Calculated properties

At the PET-OMat-S (machine-learned potential) level, PtPS (space group P213) shows a cell volume per atom of 16.8 A^3/atom.
According to PET-OMAD-S (machine-learned potential), W<sub>2</sub>V<sub>6</sub>TiTa<sub>3</sub> (space group R3m) has a cell volume per atom of 15.1 A^3/atom.
At the DFT-PBEsol level, CdAlAsSe (space group R3m) shows a cell volume per atom of 25.2 A^3/atom.
According to PET-OMat-S (machine-learned potential), ZrY<sub>2</sub>Mg<sub>6</sub> (space group P6/mmm) has a cell volume per atom of 24.8 A^3/atom.
According to DFT-r2SCAN, Sn<sub>6</sub>Te<sub>5</sub> (space group C2/m) has a cell volume per atom of 32.2 A^3/atom.
At the DFT-PBEsol level, Ni<sub>2</sub>Ti (space group Fmmm) shows a cell volume per atom of 12.0 A^3/atom.
According to MACE-MPA-0 (machine-learned potential), Sc<sub>8</sub>AsPS<sub>4</sub> (space group Amm2) has a cell volume per atom of 19.0 A^3/atom.
At the rev-vdW-DF2 level, Se<sub>3</sub>S (space group P1) shows a cell volume per atom of 27.4 A^3/atom.
At the DFT-PBEsol level, ordered Hf<sub>0.25</sub>Zr<sub>0.25</sub>Ti<sub>0.5</sub>NiSi (space group Cm) shows a cell volume per atom of 14.3 A^3/atom.
According to DFT-PBEsol, MoHfN (space group P4/nmm) has a cell volume per atom of 12.9 A^3/atom.
At the DFT-PBEsol level, CrRu3 (space group P63/mmc) shows a cell volume per atom of 12.9 A^3/atom.
At the DFT-r2SCAN level, wurtzite-stannite SnZnCu<sub>2</sub>S<sub>4</sub> shows a cell volume per atom of 19.8 A^3/atom. As measured, SnZnCu2S4 (I-4) has a volume of 20.02 Å³/atom (293 K, diffraction).
At the DFT-PBEsol level, Zn<sub>4</sub>NiPtSc<sub>2</sub> (space group Amm2) shows a cell volume per atom of 15.8 A^3/atom.
According to PET-OMAD-S (machine-learned potential), pyrite-type PtN<sub>2</sub> has a cell volume per atom of 9.2 A^3/atom.
According to PET-MAD-S 1.6 (machine-learned potential), Cu<sub>8</sub>Ag (space group C2/m) has a cell volume per atom of 12.2 A^3/atom.
At the PET-MAD-S 1.6 (machine-learned potential) level, Ag<sub>2</sub>SiSTe<sub>2</sub> (space group Cmc2<sub>1</sub>) shows a cell volume per atom of 26.7 A^3/atom.